We ran HSE06 on CsMg$_2$Cd$_2$P$_3$ (space group R$\bar{3}$m) and found that its lowest optical phonon at the zone centre (negative if imaginary) is 50.46 cm⁻¹.

We ran r²SCAN on In$_4$AlAs$_4$Sb (space group R3m) (+1.5% shear strain between [1-100] and [11-20]) (remark: without LO-TO splitting) and found that its highest zone-center phonon frequency is 357 cm⁻¹.

We ran MACE-MPA-0+D3(BJ) (machine-learned potential) on Al4S4BrClI2 (space group P1) and found that its volume is 29 Å³ per atom.

When LaNi2Ge2 (space group I4/mmm) is calculated with r²SCAN (remark: without LO-TO splitting), the highest zone-center phonon frequency is 235 cm⁻¹.

We ran DSH on Ag$_3$VS$_3$Se (space group R3m) and found that its computed smallest direct gap is 2.965 eV.

When Ba2Ag5YSe5S (space group Cm) is calculated with PBEsol, the lowest optical phonon at the zone centre (negative if imaginary) is 33.04 cm⁻¹.

When CaZrCo$_2$ (space group P4/mmm) (on the lattice of CaZrIr2) is calculated with r²SCAN, the mean distance to the nearest neighbour is 2.813 Å and the mean distance from the Co site to its 13 nearest neighbours is 3.016 Å.

When ordered Sn$_{0.0625}$Ge$_{0.75}$Si$_{0.1875}$ (space group P3m1) (-3% biaxial strain in the (0001) plane) is calculated with PBEsol, the energy relative to the unstrained cell is 21.32 meV/atom and the mean in-plane stress, positive in tension is -5.170 GPa.

We ran PBEsol on B$_3$AlP$_3$As (space group Amm2) (at 1.5 GPa) and found that its volume is 14 Å³ per atom.

When AuCu$_4$In$_3$ (space group Pmm2) is calculated with PET-OMAD-S (machine-learned potential), the formation energy is 0.1 eV per atom.

We ran HSE06 on CaMg$_2$SbAs (space group P3m1) and found that its computed smallest direct gap is 1.672 eV.

We ran HSE06 on Al$_2$Si$_2$S$_5$O (space group Cm) and found that its density is 2.718 g/cm³, its mean distance to the nearest neighbour is 2.018 Å, its lattice constant a is 5.703 Å, its lattice constant b is 9.993 Å, its lattice constant c is 6.174 Å and its β of the conventional cell is 95.82 °.

We ran r²SCAN on Mg$_4$ZnS$_2$SeTe$_2$ (space group Cm) and found that its static dielectric constant is 8.

We ran BEEF-vdW on Zr$_2$Au$_3$In$_2$ (space group R$\bar{3}$m) and found that its density of states within about 0.2 eV of the Fermi level is 0.730 states/eV per atom.

We ran PBEsol on NbMoSi$_4$ (space group C2/m) (at 6 GPa) (remark: without LO-TO splitting) and found that its highest zone-center phonon frequency is 412 cm⁻¹.

When Mn2Fe7 (space group P-31m) is calculated with r²SCAN (remark: not the ground state; doubtful: the cells may be in different spin or electronic states, so their differences needn't come from the stated change), the volume is 10 Å³ per atom.

When ordered Mg$_{0.5}$Cd$_{0.5}$Te (space group P$\bar{4}$m2) is calculated with r²SCAN, the lowest optical phonon at the zone centre (negative if imaginary) is 45.35 cm⁻¹, the mean lattice thermal conductivity at 300 K is 6.226 W/(m K), the lattice thermal conductivity across the c axis at 300 K is 6.472 W/(m K), the lattice thermal conductivity along the c axis at 300 K is 5.734 W/(m K) and the mean lattice thermal conductivity at 300 K with a single isotope of each element is 6.383 W/(m K).

When rhombohedral GeTe (+1% biaxial strain in the (0001) plane) is calculated with PET-MAD-S 1.6 (machine-learned potential), the energy relative to the unstrained cell is 1.302 meV/atom and the mean in-plane stress, positive in tension is 0.744 GPa.

We ran PBEsol on AgRhSe2 (space group R-3m) and found that its volume is 19 Å³ per atom.

When VPd$_3$Cu$_2$ (space group P4/mmm) is calculated with PET-MAD-S 1.6 (machine-learned potential), the elastic constant C44 is 96.47 GPa, the Poisson's ratio (Hill average) is 0.307, the longitudinal speed of sound in a polycrystal is 4.891 km/s, the transverse speed of sound in a polycrystal is 2.581 km/s and the elastic Debye temperature is 360.6 K.

As measured, SiO2 (P3221) at ambient pressure has a volume of 13.03 Å³/atom (diffraction). We ran r²SCAN on α-quartz SiO2 (space group P3221) (at 1.5 GPa) and found that its volume is 12 Å³ per atom.

We ran LAK on AgHg$_2$InTe$_2$Se$_2$ (space group Fmm2) (remark: doubtful: it includes the strain energy of another functional's geometry) and found that its formation energy is -0.3 eV per atom.

We ran r²SCAN on Ti$_2$TaAl$_3$ (space group P2/m) and found that its electron-phonon coupling constant λ is 0.400 and its electrons' mean free path at 300 K is 6.475 nm.

We ran HSE06 on NiAuSn (space group I4/mmm) (remark: without LO-TO splitting) and found that its highest zone-center phonon frequency is 198 cm⁻¹.

When Ca2PtAu (space group Amm2) is calculated with MVS, the density of states within about 0.2 eV of the Fermi level is 0.352 states/eV per atom and the mean Fermi velocity is 6.423 10⁵ m/s.

When In$_5$PAs$_2$Sb$_2$ (space group Imm2) (+1.2% shear strain between [100] and [001]) is calculated with SCAN0, the computed smallest direct gap is 0.895 eV.

We ran PET-OMat-S (machine-learned potential) on Ti$_3$Pt$_2$Ga (space group P4/mmm) (remark: without LO-TO splitting) and found that its highest zone-center phonon frequency is 277 cm⁻¹.

We ran DD-r²SCANH on KBeSb (space group P63/mmc) and found that its computed smallest direct gap is 2.080 eV.

We ran PBEsol on ScNb$_2$B$_6$ (space group P6/mmm) and found that its elastic constant C33 is 450.6 GPa, its elastic constant C44 is 260.7 GPa, its Poisson's ratio (Hill average) is 0.161, its longitudinal speed of sound in a polycrystal is 9.957 km/s, its transverse speed of sound in a polycrystal is 6.331 km/s and its elastic Debye temperature is 989.3 K.

We ran HSE06 on Sr$_2$Zn$_4$InGaGe$_2$ (space group Amm2) and found that its density of states within about 0.2 eV of the Fermi level is 0.196 states/eV per atom.

When Au5In (space group P4/mmm) is calculated with r²SCAN+SOC, the density of states within about 0.2 eV of the Fermi level is 0.330 states/eV per atom.

When Ru$_2$RhNiAl$_4$ (space group Pmm2) (-1% uniaxial strain along [100]) is calculated with vdW-DF2, the density of states within about 0.2 eV of the Fermi level is 0.243 states/eV per atom, the energy relative to the unstrained cell is 1.072 meV/atom and the uniaxial stress, positive in tension is -2.271 GPa.